monoclinic Ca2In2Bi3 in No. 12 was studied in PET-OMAD-S (machine-learned potential) (remark: doubtful: it relaxed to a cell whose proportions differ from the given one's by over 8%), where its compression modulus equals 30 GPa.
Within PET-OMat-S (machine-learned potential), tetragonal HfTiMnRh in No. 99 is found to have a compression modulus of 176 GPa.
orthorhombic TiRu4Ge3 in No. 47 was studied in PBEsol, where its compression modulus equals 242 GPa.
orthorhombic La2AgCu in No. 31 was studied in SevenNet-0 (machine-learned potential) (remark: doubtful: it relaxed to a cell whose proportions differ from the given one's by over 8%), where its compression modulus equals 47 GPa.
monoclinic GeSi13 in No. 8 was studied in GFN1-xTB (tight binding), where its compression modulus equals 83 GPa.
Within PBEsol, Ga4PBi2Sb in P-42m is found to have a compression modulus of 51 GPa.
Fe2PtB2 in P4/mbm was studied in PBEsol, where its compression modulus equals 262 GPa.
CdZn2STe2 in C222 was studied in PBEsol, where its compression modulus equals 59 GPa.
Within PBEsol, trigonal Nb6WCN6 in No. 156 is found to have a compression modulus of 345 GPa.
Within MACE-MPA-0 (machine-learned potential), rhombohedral Y3TiO6 in No. 146 is found to have a compression modulus of 139 GPa.
monoclinic Cs2OsO2F4 in No. 12 was studied in SevenNet-0 (machine-learned potential), where its compression modulus equals 18 GPa.
Within PBEsol, Rh2PdSi2 in P4/mbm is found to have a compression modulus of 235 GPa.
PdPtIn2 in P4/mmm was studied in PBEsol, where its compression modulus equals 149 GPa.
cubic Hf3AuN in No. 221 was studied in r2SCAN, where its compression modulus equals 186 GPa.
LaSc2Ga4 in Immm was studied in PBEsol, where its compression modulus equals 77 GPa.
rhombohedral Sc2GaAl2N5 in No. 166 was studied in PET-MAD-S 1.6 (machine-learned potential), where its compression modulus equals 227 GPa.
Within PBEsol, Sr2Pt4Si3 in I-4m2 is found to have a compression modulus of 121 GPa.
Within rigid-ion Morse (force field), orthorhombic zinc aluminate in No. 63 is found to have a compression modulus of 234 GPa. Measurements on ZnAl2O4 (Fd-3m) find a bulk modulus of 211 GPa (polycrystal).
Within PBEsol, hexagonal TiNb2Zn6 in No. 191 is found to have a compression modulus of 141 GPa.
rhombohedral SrCaBi2O6 in No. 146 was studied in PBEsol, where its compression modulus equals 103 GPa.
Within PBEsol, MoIr4Rh2Ga in P4/mmm is found to have a compression modulus of 316 GPa.
Within PET-OMAD-S (machine-learned potential), monoclinic Ru3Pd3Al2Ga4 in No. 12 is found to have a compression modulus of 177 GPa.
orthorhombic ScNiGa2 in No. 63 was studied in PBEsol, where its compression modulus equals 120 GPa.
Within PET-MAD-S 1.6 (machine-learned potential), Sr4Au4BiSb in P4/m is found to have a compression modulus of 44 GPa.